First-principles data

Formula, Symmetry, Functional, Remark, Mean atomic volume [A^3/atom], measured
monoclinic P2Se3, #12, HSE06+D3, -, 22.8, -
tetragonal Ba3Ca, #123, DFT (PBEsol), -, 53.4, -
orthorhombic K2TeIBr3, #42, HSE06 hybrid DFT, -, 39.7, -
tetragonal TiCoCu2, #123, EAM (force field), -, 12.9, -
cubic Rb3CoH6, #225, r2SCAN meta-GGA, -, 15.3, -
BeZnSe2, Pmc21, HSE06 hybrid DFT, -, 19.9, -
rhombohedral Pd4Bi4TeSe3, #146, PET-MAD-S 1.6 (machine-learned potential), -, 23.7, -
tetragonal CaNi2In2, #139, r2SCAN meta-GGA, -, 19.7, -
orthorhombic Sc5SbAs3S, #44, MACE-MPA-0 (machine-learned potential), -, 21.1, -
rhombohedral CaPd3Au2, #166, DFT (PBEsol), -, 16.8, -
orthorhombic Sc2ZnN, #63, r2SCAN+D3(BJ), -, 14.8, -
rhombohedral Sc2BiTe, #166, r2SCAN meta-GGA, -, 26.4, -
tetragonal AgCu4, #123, DFT (PBEsol), -, 12.4, -
tetragonal V4AgS8, #119, MACE-MPA-0 (machine-learned potential), -, 18.4, -
LaFe2AlO6, Imm2, DFT (PBEsol), doubtful, 10.2, -
orthorhombic Ca2LaIr, #62, SevenNet-0 (machine-learned potential), -, 31.1, -
trigonal Pb5SnS4Se2, #164, r2SCAN meta-GGA, -, 27.2, -
tetragonal Mo8Rh4AlNi3, #139, DFT (PBEsol), -, 13.8, -
Ga2PAs, P4/mmm, r2SCAN meta-GGA, -, 17.9, -
monoclinic Ta2Nb5V5, #10, PET-OMAD-S (machine-learned potential), -, 15.8, -
monoclinic Cd2Hg3Se2S3, #8, r2SCAN meta-GGA, -, 27.3, -
orthorhombic CaH2, -, HSE06 hybrid DFT, -, 11.9, volume = 11.98 Å³/atom (diffraction)
rhombohedral SrNiGe2, #166, r2SCAN meta-GGA, -, 20.2, -
monoclinic Ca3ScNBiSb, #15, GAM, -, 26.1, -